Relaxed structures from a DFT study of Be on Ga's site in Ga2O3 (C2/m); tetrahedral Ga site

They can include metastable forms, forms that only their symmetry keeps from distorting, and reference structures, such as a clean host or a free molecule. Many lattices were held, and may come from another functional.

A supercell with the defect (1 Be, 35 Ga and 54 O atoms, charge +1), relaxed in r2SCAN:
90
Lattice="0 9.1397 0 7.5287 4.5699 -5.651 -10.8849 0 -5.6579" pbc="T T T"
Be -2.583 4.747 -9.983
O -3.543 5.998 -10.004
O -3.585 9.172 -9.922
Ga -2.658 7.57 -9.648
Ga -2.512 10.651 -9.591
O -3.281 12.428 -9.553
O -5.899 4.56 -9.095
O 0.173 6.099 -9.093
O -5.834 7.609 -9.129
O 0.212 9.147 -9.103
O -5.819 10.689 -9.109
O 0.243 12.174 -9.119
O -2.509 4.039 -8.466
O -2.222 7.567 -7.843
O -2.136 10.574 -7.815
Ga -5.426 4.532 -7.321
Ga 0.693 6.108 -7.333
Ga -5.463 7.603 -7.334
Ga 0.677 9.137 -7.322
Ga -5.465 10.629 -7.3
Ga 0.701 12.186 -7.343
O -4.442 6.072 -7.069
O -4.469 2.999 -6.979
O 1.678 4.581 -7.032
O 1.693 7.622 -7.018
O -4.458 9.115 -7.016
O 1.681 10.657 -7.039
Ga -8.691 1.526 -6.704
Ga -2.578 2.947 -6.703
Ga -8.677 4.574 -6.711
Ga 3.582 4.591 -6.684
Ga -8.679 7.643 -6.704
Ga 3.618 7.619 -6.688
Ga -2.551 9.109 -6.682
Ga 3.589 10.653 -6.699
Ga -2.631 6.224 -6.54
O -0.697 3.094 -6.092
O -0.707 6.06 -6.072
O -6.798 1.525 -6.005
O 5.502 4.53 -5.968
O -6.77 4.571 -6.02
O -6.789 7.623 -6.024
O 5.52 7.627 -6.017
O -0.653 9.108 -5.989
O 5.515 10.711 -5.979
O -2.74 4.577 -5.424
O -8.845 3.069 -5.312
O -8.822 6.102 -5.32
O 3.469 6.093 -5.289
O -8.891 9.186 -5.333
O 3.46 9.155 -5.296
O -2.713 10.648 -5.276
O 3.371 12.183 -5.288
O -2.729 7.651 -5.236
Ga -0.807 4.577 -4.663
Ga -6.966 3.051 -4.614
Ga -6.927 6.09 -4.634
Ga 5.422 6.075 -4.605
Ga -0.798 7.636 -4.573
Ga -7.014 9.148 -4.611
Ga 5.387 9.147 -4.619
Ga -0.837 10.645 -4.591
Ga 5.173 12.206 -4.598
O -5.046 3.052 -4.255
O 1.088 4.592 -4.301
O -5.014 6.094 -4.303
O 1.103 7.61 -4.27
O -5.078 9.159 -4.261
O 1.069 10.657 -4.31
Ga -4.063 1.524 -3.967
Ga 2.03 3.049 -3.974
Ga -4.035 4.565 -4
Ga 2.124 6.094 -3.989
Ga 2.096 9.146 -4.006
Ga -4.096 7.646 -3.935
O -1.186 3.071 -3.498
O -1.181 6.092 -3.472
O -1.179 9.133 -3.418
O -3.551 1.524 -2.199
O 2.565 3.047 -2.22
O -3.545 4.576 -2.221
O 2.561 6.108 -2.207
O -3.583 7.625 -2.177
O 2.576 9.149 -2.234
Ga -0.707 3.064 -1.71
Ga -0.704 6.099 -1.685
Ga -0.698 9.144 -1.644
O 0.288 1.54 -1.443
O 0.292 4.58 -1.408
O 0.27 7.615 -1.275

A supercell with the defect (1 Be, 63 Ga and 96 O atoms, charge +1), relaxed in r2SCAN:
160
Lattice="0 -12.1863 0 10.8849 0 5.6579 -2.7817 -6.0931 11.3065" pbc="T T T"
Be 0.774 -12.01 1.335
O -0.192 -10.768 1.317
O -0.272 -7.637 1.382
O -0.244 -4.512 1.382
Ga 0.698 -9.199 1.664
Ga 0.702 -6.093 1.652
Ga 0.844 -3.046 1.733
O 0.078 -1.275 1.77
O 3.536 -10.661 2.218
O 3.58 -7.614 2.212
O 3.573 -4.569 2.2
O 3.587 -1.536 2.199
O 0.851 -12.715 2.86
O 1.175 -6.114 3.434
O 1.132 -9.172 3.465
O 1.213 -3.142 3.506
Ga 4.05 -10.653 3.976
Ga 4.058 -7.617 3.988
Ga 4.028 -4.579 3.983
Ga 4.054 -1.528 3.968
O 5.031 -12.181 4.28
O 5.05 -9.143 4.29
O 5.048 -6.09 4.285
O 5.026 -3.057 4.282
Ga 0.774 -13.817 4.615
Ga 6.939 -12.172 4.601
Ga 6.973 -9.145 4.618
Ga 0.816 -7.603 4.593
Ga 6.965 -6.093 4.616
Ga 0.805 -4.631 4.634
Ga 6.935 -3.054 4.606
Ga 0.729 -10.519 4.769
O 2.658 -13.665 5.225
O 2.646 -10.7 5.228
O 8.855 -12.231 5.329
O 8.868 -9.151 5.3
O 2.705 -7.637 5.297
O 8.866 -6.078 5.304
O 2.708 -4.594 5.318
O 8.863 -2.998 5.339
O 0.613 -12.178 5.882
O 6.819 -10.677 6.013
O 6.809 -7.619 6.021
O 0.645 -6.108 6.014
O 6.807 -4.551 6.024
O 0.641 -3.065 6.036
O 6.721 -1.528 6.014
O 0.633 -9.096 6.067
Ga 2.541 -12.185 6.648
Ga 8.771 -10.686 6.698
Ga 2.557 -9.111 6.729
Ga 8.704 -7.624 6.701
Ga 2.551 -6.094 6.715
Ga 8.719 -4.562 6.702
Ga 2.517 -3.073 6.716
Ga 8.524 -1.505 6.702
O -1.685 -13.708 7.031
O 4.438 -12.166 7.008
O -1.668 -10.657 6.998
O 4.463 -9.148 7.02
O 4.463 -6.099 7.033
O -1.697 -4.568 7.02
O 4.423 -3.056 7.018
O -1.71 -7.6 7.057
Ga -0.708 -15.237 7.344
Ga 5.383 -13.708 7.332
Ga -0.689 -12.188 7.3
Ga 5.477 -10.666 7.313
Ga 5.462 -7.621 7.323
Ga -0.698 -6.084 7.326
Ga 5.448 -4.569 7.317
Ga -0.728 -9.117 7.369
O 2.177 -13.694 7.823
O 2.167 -10.667 7.821
O 8.377 -9.169 7.85
O 8.342 -12.203 7.868
O 2.193 -7.607 7.874
O 8.361 -6.089 7.858
O 2.171 -4.583 7.877
O 8.406 -3.015 7.86
O -0.21 -15.232 9.107
O 5.916 -13.712 9.088
O -0.205 -12.179 9.073
O 5.926 -10.664 9.095
O -0.235 -9.117 9.125
O 5.933 -7.621 9.1
O -0.226 -6.091 9.097
O 5.929 -4.561 9.093
Ga 2.639 -13.7 9.618
Ga 8.814 -12.224 9.643
Ga 2.649 -10.665 9.609
Ga 8.781 -9.153 9.637
Ga 8.782 -6.116 9.649
Ga 2.656 -7.607 9.656
Ga 2.649 -4.568 9.655
Ga 8.775 -3.085 9.664
O 3.641 -15.222 9.909
O 3.649 -12.184 9.899
O 9.803 -10.686 9.896
O 3.645 -9.142 9.908
O 3.658 -6.087 9.932
O 9.783 -4.597 9.938
O 9.768 -13.76 9.981
O 9.782 -7.636 9.952
Ga -0.58 -16.756 10.273
Ga 5.548 -15.231 10.262
Ga -0.573 -13.704 10.26
Ga 5.562 -12.186 10.255
Ga -0.57 -10.662 10.258
Ga 5.555 -9.143 10.26
Ga -0.578 -7.583 10.292
Ga 5.564 -6.09 10.257
O 1.319 -13.697 10.943
O 7.464 -12.191 10.941
O 1.326 -10.659 10.936
O 1.319 -16.75 10.964
O 7.436 -15.24 10.953
O 7.456 -9.148 10.953
O 1.316 -7.602 10.956
O 7.444 -6.098 10.957
O -0.738 -12.176 11.648
O -0.738 -15.216 11.665
O 5.389 -13.704 11.657
O 5.401 -10.664 11.659
O -0.717 -9.132 11.662
O 5.388 -7.622 11.666
O -0.779 -6.043 11.653
O 5.385 -4.572 11.663
Ga 7.282 -13.706 12.346
Ga 1.159 -12.187 12.348
Ga 7.29 -10.661 12.348
Ga 1.182 -9.141 12.339
Ga 1.143 -15.231 12.353
Ga 7.27 -7.613 12.357
Ga 1.108 -6.087 12.362
Ga 7.27 -4.571 12.366
O 3.056 -15.233 12.693
O 3.07 -12.184 12.688
O 3.079 -9.143 12.685
O 3.041 -6.09 12.699
Ga 4.048 -16.759 12.976
Ga 4.06 -13.712 12.981
Ga 4.073 -10.666 12.98
Ga 4.051 -7.606 12.981
O 6.922 -15.223 13.508
O 6.935 -12.18 13.505
O 6.949 -9.138 13.528
O 6.918 -6.1 13.531
O 4.54 -16.759 14.753
O 4.536 -13.71 14.761
O 4.546 -10.658 14.763
O 4.514 -7.616 14.767
Ga 7.407 -15.223 15.281
Ga 7.406 -12.181 15.281
Ga 7.404 -9.134 15.308
Ga 7.404 -6.094 15.303
O 8.395 -16.751 15.544
O 8.403 -13.701 15.573
O 8.401 -10.658 15.577
O 8.37 -7.614 15.725

A supercell with the defect (1 Be, 35 Ga and 54 O atoms, charge +1), relaxed in HSE06:
90
Lattice="0 9.1259 0 7.529 4.563 -5.6313 -10.8985 0 -5.6559" pbc="T T T"
Be -2.591 4.736 -9.962
O -3.553 5.986 -9.986
O -3.592 9.155 -9.905
Ga -2.673 7.553 -9.629
Ga -2.522 10.627 -9.572
O -3.262 12.408 -9.52
O -5.891 4.545 -9.077
O 0.185 6.089 -9.072
O -5.827 7.593 -9.112
O 0.223 9.132 -9.08
O -5.813 10.673 -9.093
O 0.254 12.156 -9.099
O -2.513 4.02 -8.46
O -2.248 7.55 -7.826
O -2.158 10.553 -7.8
Ga -5.425 4.523 -7.307
Ga 0.685 6.097 -7.313
Ga -5.463 7.589 -7.321
Ga 0.674 9.12 -7.301
Ga -5.463 10.614 -7.287
Ga 0.694 12.167 -7.325
O -4.45 6.061 -7.052
O -4.47 2.994 -6.969
O 1.663 4.573 -7.012
O 1.68 7.607 -6.999
O -4.468 9.1 -7.003
O 1.666 10.64 -7.017
Ga -8.706 1.52 -6.7
Ga -2.582 2.937 -6.688
Ga -8.692 4.565 -6.706
Ga 3.568 4.586 -6.67
Ga -8.692 7.629 -6.703
Ga 3.609 7.605 -6.67
Ga -2.559 9.092 -6.671
Ga 3.576 10.632 -6.686
Ga -2.643 6.22 -6.514
O -0.707 3.091 -6.086
O -0.718 6.051 -6.062
O -6.807 1.523 -6.013
O 5.493 4.519 -5.955
O -6.779 4.562 -6.025
O -6.8 7.609 -6.031
O 5.514 7.614 -6.007
O -0.662 9.09 -5.98
O 5.505 10.692 -5.969
O -2.748 4.573 -5.405
O -8.853 3.063 -5.299
O -8.829 6.087 -5.307
O 3.463 6.079 -5.266
O 3.455 9.139 -5.274
O -8.896 9.174 -5.329
O -2.717 10.631 -5.255
O 3.359 12.161 -5.263
O -2.738 7.639 -5.215
Ga -6.975 3.045 -4.61
Ga -0.811 4.57 -4.649
Ga -6.935 6.079 -4.631
Ga 5.425 6.06 -4.587
Ga -0.8 7.624 -4.555
Ga -7.022 9.135 -4.607
Ga 5.389 9.13 -4.603
Ga -0.845 10.625 -4.571
Ga 5.148 12.183 -4.583
O -5.052 3.046 -4.26
O 1.083 4.584 -4.292
O -5.021 6.085 -4.302
O 1.101 7.597 -4.264
O -5.083 9.144 -4.262
O 1.062 10.637 -4.3
Ga -4.08 1.521 -3.966
Ga 2.009 3.042 -3.964
Ga -4.054 4.557 -3.998
Ga 2.111 6.082 -3.981
Ga 2.084 9.13 -3.999
Ga -4.115 7.633 -3.93
O -1.17 3.064 -3.485
O -1.169 6.083 -3.457
O -1.166 9.116 -3.401
O -3.58 1.521 -2.201
O 2.539 3.041 -2.216
O -3.575 4.566 -2.224
O 2.539 6.095 -2.204
O -3.616 7.612 -2.176
O 2.553 9.133 -2.233
Ga -0.702 3.057 -1.7
Ga -0.7 6.089 -1.673
Ga -0.694 9.127 -1.63
O 0.281 1.535 -1.431
O 0.286 4.572 -1.398
O 0.268 7.601 -1.267

A supercell with the defect (1 Be, 35 Ga and 54 O atoms, charge +1), relaxed in PBEsol:
90
Lattice="0 9.148 0 7.5225 4.574 -5.6366 -10.8866 0 -5.6577" pbc="T T T"
Be -2.594 4.744 -9.971
O -3.553 6.003 -9.993
O -3.593 9.174 -9.907
Ga -2.669 7.571 -9.633
Ga -2.522 10.652 -9.58
O -3.296 12.431 -9.54
O -5.914 4.565 -9.081
O 0.155 6.102 -9.078
O -5.849 7.615 -9.12
O 0.196 9.154 -9.087
O -5.829 10.696 -9.097
O 0.229 12.184 -9.104
O -2.53 4.03 -8.465
O -2.221 7.569 -7.831
O -2.131 10.583 -7.806
Ga -5.426 4.534 -7.312
Ga 0.687 6.112 -7.322
Ga -5.464 7.609 -7.328
Ga 0.674 9.143 -7.31
Ga -5.464 10.637 -7.291
Ga 0.698 12.195 -7.332
O -4.447 6.077 -7.065
O -4.474 3 -6.965
O 1.67 4.584 -7.019
O 1.685 7.626 -7.005
O -4.462 9.122 -7.009
O 1.674 10.665 -7.029
Ga -8.694 1.524 -6.704
Ga -2.581 2.948 -6.696
Ga -8.679 4.576 -6.71
Ga 3.575 4.593 -6.672
Ga -8.68 7.649 -6.707
Ga 3.612 7.623 -6.678
Ga -2.554 9.116 -6.679
Ga 3.583 10.661 -6.688
Ga -2.641 6.231 -6.525
O -0.701 3.096 -6.082
O -0.712 6.065 -6.059
O -6.8 1.524 -6
O 5.497 4.533 -5.953
O -6.772 4.572 -6.014
O -6.79 7.627 -6.02
O 5.513 7.632 -6.003
O -0.656 9.114 -5.979
O 5.51 10.717 -5.964
O -2.745 4.58 -5.416
O -8.848 3.068 -5.31
O -8.824 6.104 -5.319
O 3.463 6.096 -5.278
O -8.892 9.191 -5.337
O 3.453 9.162 -5.286
O -2.717 10.655 -5.27
O 3.367 12.192 -5.275
O -2.735 7.659 -5.226
Ga -0.81 4.581 -4.651
Ga -6.97 3.051 -4.607
Ga -6.93 6.094 -4.629
Ga 5.417 6.08 -4.59
Ga -0.801 7.641 -4.561
Ga -7.017 9.155 -4.606
Ga 5.381 9.154 -4.606
Ga -0.842 10.654 -4.58
Ga 5.168 12.217 -4.578
O 1.085 4.594 -4.291
O -5.015 6.098 -4.301
O 1.1 7.615 -4.259
O -5.081 9.166 -4.257
O 1.066 10.665 -4.305
O -5.05 3.051 -4.246
Ga -4.069 1.523 -3.962
Ga 2.022 3.05 -3.964
Ga -4.043 4.567 -3.994
Ga 2.117 6.097 -3.98
Ga 2.088 9.153 -3.999
Ga -4.105 7.651 -3.927
O -1.195 3.072 -3.491
O -1.191 6.097 -3.464
O -1.188 9.14 -3.411
O -3.545 1.522 -2.198
O 2.569 3.047 -2.214
O -3.54 4.578 -2.221
O 2.566 6.11 -2.202
O -3.578 7.63 -2.175
O 2.582 9.156 -2.232
Ga -0.705 3.065 -1.707
Ga -0.701 6.103 -1.681
Ga -0.696 9.15 -1.641
O 0.287 1.539 -1.445
O 0.291 4.582 -1.406
O 0.268 7.621 -1.266
